DFT results

compound, space group, case, measured, theory, remark, result
monoclinic Cu2NiO2, #15, up-up-down-down spin configuration, -, PBEsol+SOC, -, largest local magnetic moment (spin contribution) 1.279 Bohr magnetons; maximum magnitude of the site-projected orbital moment 0.143 Bohr magnetons; energy measured from the state obtained with initially parallel spins 16.94 meV per Ni atom
tetragonal Ag2NiGeSe4, #82, magnetic moments reversed on every other (001) plane, -, HSE06, -, largest local magnetic moment (spin contribution) 1.526 Bohr magnetons; relative energy E_rel (FM-initialized state taken as zero) -1.87 meV per Ni atom
rhombohedral MgCr3VS8, #160, -, -, mTASK, -, largest local magnetic moment (spin contribution) 3.310 Bohr magnetons
cubic LaCoO3, Pm-3m, -, -, r2SCAN, doubtful, largest local magnetic moment (spin contribution) 1.548 Bohr magnetons
tetragonal Ti2Fe2RhPdAl2, #115, -, -, v2-sregTM, -, largest local magnetic moment (spin contribution) 0.715 Bohr magnetons
monoclinic KVS2O8, #12, -, -, sX-LDA, -, largest local magnetic moment (spin contribution) 1.929 Bohr magnetons
trigonal Li2VF6, #162, -, -, mTASK, -, largest local magnetic moment (spin contribution) 1.050 Bohr magnetons
hexagonal Zr2FeIn3, #194, -, -, optB86b-vdW, not the ground state; doubtful, largest local magnetic moment (spin contribution) 2.057 Bohr magnetons
monoclinic H4FeO2Cl2, #12, under uniaxial strain of +3% in the [001] direction, -, B3LYP, -, largest local magnetic moment (spin contribution) 3.639 Bohr magnetons
trigonal Nd2CN2O2, #164, -, -, HSE06, -, largest local magnetic moment (spin contribution) 2.823 Bohr magnetons
monoclinic Na6Fe2O5, #8, -, -, PBEsol, -, largest local magnetic moment (spin contribution) 2.924 Bohr magnetons
pyrochlore Gd2Sn2O7, -, +5.4% shear deformation between [110] and [001], "unstrained Gd2Sn2O7 (pyrochlore, Fd-3m): ordered moment = 6 μB (for Gd, 0.1 K, powder neutron diffraction)", HSE06, -, largest local magnetic moment (spin contribution) 6.844 Bohr magnetons
monoclinic CuAgBiF8, #8, -, -, v2-sregTM, -, largest local magnetic moment (spin contribution) 0.758 Bohr magnetons
trigonal Na3CrBr6, #163, using the Na3CrCl6 cell parameters, -, PBE0, -, largest local magnetic moment (spin contribution) 3.022 Bohr magnetons
Mn4Ir3PtSn4, P-43m, spins parallel, -, HSE06, -, largest local magnetic moment (spin contribution) 4.168 Bohr magnetons
hexagonal CuFeO2, #194, +−+− spin arrangement, "CuFeO2 (delafosite, R-3m): ordered moment = 4.4 μB (for Fe)", PBEsol+SOC, -, largest local magnetic moment (spin contribution) 1.034 Bohr magnetons; maximum magnitude of the site-projected orbital moment 0.108 Bohr magnetons; energy referenced to the calculation started from parallel spins 5.777 meV per Fe atom
trigonal CaFeTeO6, #149, 120-degree spiral spin configuration, -, HSE06, -, largest local magnetic moment (spin contribution) 1.964 Bohr magnetons
C10H22MnN4O16P4, P-1, at 5 GPa, -, rVV10, -, largest local magnetic moment (spin contribution) 4.267 Bohr magnetons
monoclinic MoBr4, #12, under uniaxial strain of -0.8% in the [001] direction, -, HISS, -, largest local magnetic moment (spin contribution) 0.939 Bohr magnetons
C4H16Cl4FeN2, P21/c, -, -, PBEsol+SOC, -, largest local magnetic moment (spin contribution) 3.408 Bohr magnetons; maximum magnitude of the site-projected orbital moment 0.097 Bohr magnetons
monoclinic NiC2N2SeS, #8, 120-degree spiral spin configuration, -, HSE06, -, largest local magnetic moment (spin contribution) 1.536 Bohr magnetons
trigonal Sn3VSe3Te5, #156, using the Mo3VSe3Te5 cell parameters, -, HSE06, -, largest local magnetic moment (spin contribution) 1.382 Bohr magnetons
orthorhombic CrSCl, #59, -, -, LDA, -, "largest local magnetic moment (spin contribution) 2.667 Bohr magnetons; E_MCA (positive: easy axis, negative: easy plane) -0.016 meV/atom; uniaxial magnetocrystalline anisotropy constant Ku (positive for easy axis) -0.136 MJ/m³; element-resolved orbital moment for the most magnetic element -0.026 Bohr magnetons"
tetragonal UNCl, #129, under uniaxial strain of +2% in the [001] direction, -, HSE06, -, largest local magnetic moment (spin contribution) 1.573 Bohr magnetons
rhombohedral CrGaB2O6, #148, under uniaxial strain of +2.25% in the [0001] direction, -, WC, -, "largest local magnetic moment (spin contribution) 2.691 Bohr magnetons; E_MCA (positive: easy axis, negative: easy plane) -0.010 meV/atom; uniaxial magnetocrystalline anisotropy constant Ku (positive for easy axis) -0.180 MJ/m³; element-resolved orbital moment for the most magnetic element -0.036 Bohr magnetons; E(ε) − E(0) 2.645 meV/atom; uniaxial stress (+ tensile, − compressive) 4.697 GPa"
rhombohedral OsTlBr6, #166, -, -, MS2, -, largest local magnetic moment (spin contribution) 1.870 Bohr magnetons
tetragonal MnGe4S5, #79, using the MnGe4Se5 cell parameters, -, HISS, -, largest local magnetic moment (spin contribution) 4.624 Bohr magnetons
Rb2CoF6, Fm-3m, -, -, r2SCAN, -, largest local magnetic moment (spin contribution) 3.468 Bohr magnetons
tetragonal U2N2Te, #139, +3.6% shear deformation between [100] and [001], -, HSE06, -, largest local magnetic moment (spin contribution) 1.534 Bohr magnetons
monoclinic Cr3MnO8, #8, -, -, r2SCAN, -, largest local magnetic moment (spin contribution) 2.703 Bohr magnetons
monoclinic Mg4MnCd3S4Te4, #8, under uniaxial strain of +3% in the [010] direction, -, LAK, -, largest local magnetic moment (spin contribution) 4.431 Bohr magnetons
Mn2CoAl, F-43m, -, -, N12, doubtful, largest local magnetic moment (spin contribution) 2.124 Bohr magnetons